Computed values

[HSEsol] AuI (P42/ncm), sheet, 3 layers: E_vac − E_CBM = 3.27 eV
[DFT (PBE)] layered hexagonal AlN (101̄0), film 14.3 angstroms in thickness: E_vac − E_CBM = 2.67 eV [measured: AlN (wurtzite, P63mc): electron affinity 1.9 eV (298 K)]
[r2SCAN0] CdHg₄SeTe₄ (112̄0) (R3m, rhombohedral), film 9.1 angstroms in thickness: E_vac − E_CBM = 3.75 eV
[PBE+D3] ordered Ge₀.₅Si₀.₅O₂ (100) (C2/m, monoclinic), film 13.1 angstroms in thickness: E_vac − E_CBM = 5.95 eV
[TPSS] HfY₂GeO₇ (010) (Cm, monoclinic), film 4.6 angstroms in thickness: E_vac − E_CBM = 1.53 eV
[DFT-LDA] ZnSe, slab model of the (112̄0) surface, thickness ~8 Å, Te replacing the outermost Se atoms: E_vac − E_CBM = 3.57 eV
[DFT (PBE)] SnGe₂SeTe₂ (112̄0) (P3m1, trigonal), film 4.2 angstroms in thickness: E_vac − E_CBM = 3.92 eV
[PBE+D3(BJ)] 2H-SnS₂, nanosheet, 1 ML: E_vac − E_CBM = 5.23 eV [measured: SnS2 (P-3m1): electron affinity 4.24 eV]
[PBE+D3(BJ)] BiSb₃Te₆ (Cm, monoclinic), nanosheet, 1 ML: E_vac − E_CBM = 4.21 eV
[HSE03] GeAsSe, In substituting for Ge (site 2 of 2) in a sheet, 1 in 8: E_vac − E_CBM = 5.73 eV
[PBE+rVV10L] tetragonal SnO, nanosheet, 1 ML: E_vac − E_CBM = 2.45 eV [measured: SnO (P4/nmm): electron affinity 3.8 eV (printed film about 4 nm thick, UPS)]
[DFT (PBEsol)] chalcopyrite GaAgS₂ (110) (I4̄2d, tetragonal), film 4.0 angstroms in thickness: E_vac − E_CBM = 3.78 eV
[r2SCAN meta-GGA] chalcopyrite InCuSe₂ (110) (I4̄2d, tetragonal), film 6.2 angstroms in thickness: E_vac − E_CBM = 4.33 eV [measured: InCuSe2 (chalcopyrite, I-42d): electron affinity 4.6 eV (p-type)]
[DFT (PBE)] Al₂GaAs₃, slab model of the (100) surface, t_film ≈ 8 Å, surface ∥ parent {110}_cubic, outermost As → Sb: E_vac − E_CBM = 4.03 eV
[revPBE] orthorhombic GeSe, nanosheet, N = 4 layers: E_vac − E_CBM = 3.55 eV [measured: GeSe (Pnma): electron affinity 4.27 eV (ionisation energy less the band gap)]
[DFT-LDA] ordered Mg₀.₅Hg₀.₅S (112̄0) (R3m, rhombohedral), film 8.1 angstroms in thickness: E_vac − E_CBM = 4.57 eV
[DFT-LDA] Li4SSe (R-3m), (11-20) surface, 4.2 Å film: E_vac − E_CBM = 2.25 eV
[DFT (PBEsol)] LaTeF (100) (P4/nmm, tetragonal), film 10.6 angstroms in thickness: E_vac − E_CBM = 3.11 eV
[HSE06@PBE] Ge₂Si (001) (Cmcm, orthorhombic), H-capped slab of thickness 13.1 Å: E_vac − E_CBM = 3.70 eV
[DFT (PBE)] Al4P2AsSb (Cm), (010) surface, 4.1 Å film: E_vac − E_CBM = 3.70 eV
[r2SCAN meta-GGA] alpha-quartz SiO₂ (0001) (P3₂21, trigonal), film 7.3 angstroms in thickness: E_vac − E_CBM = 4.45 eV [measured: SiO2 (amorphous): electron affinity 0.9 eV (298 K)]
[AM05] NbYO₄ (001) (P2/c, monoclinic), film 7.9 angstroms in thickness: E_vac − E_CBM = 3.47 eV
[PBE+D3] CuPt-type In₀.₅Al₀.₅P (112̄0), film 4.0 angstroms in thickness: E_vac − E_CBM = 3.53 eV
[r2SCAN meta-GGA] AlGa₂Sb₃ (100) (I4̄m2, tetragonal), film 4.4 angstroms in thickness: E_vac − E_CBM = 3.91 eV
[DFT-LDA] Pb₃CdO₄ (P4mm, tetragonal), nanosheet, N = 2 layers (remark: doubtful): E_vac − E_CBM = 3.02 eV
[HSE03] GeBi2Se4 (R3m), sheet, 1 layer (remark: doubtful): E_vac − E_CBM = 4.76 eV
[HSE06 hybrid DFT] CdMnTe2 (P3m1), (11-20) surface, 6.8 Å film (remark: not the ground state): E_vac − E_CBM = 3.45 eV
[DFT (PBE)] wurtzite CuCl (101̄0), film 6.6 angstroms in thickness: E_vac − E_CBM = 3.99 eV
[DFT (PBEsol)] SrKCO₃F (112̄0) (P6̄m2, hexagonal), film 13.1 angstroms in thickness: E_vac − E_CBM = 1.79 eV
[HSE06@PBE] zinc-blende GaP (110), film 11.5 angstroms in thickness: E_vac − E_CBM = 4.00 eV [measured: electron affinity 3.74 eV ((110) face, photoemission ionisation energy less the band gap)]
[DFT (PBEsol)] ZnHgSeTe (112̄0) (P3m1, trigonal), film 8.5 angstroms in thickness: E_vac − E_CBM = 4.05 eV
[DFT (PBEsol)] ScKO₂ (112̄0) (R3̄m, rhombohedral), film 4.8 angstroms in thickness: E_vac − E_CBM = 0.70 eV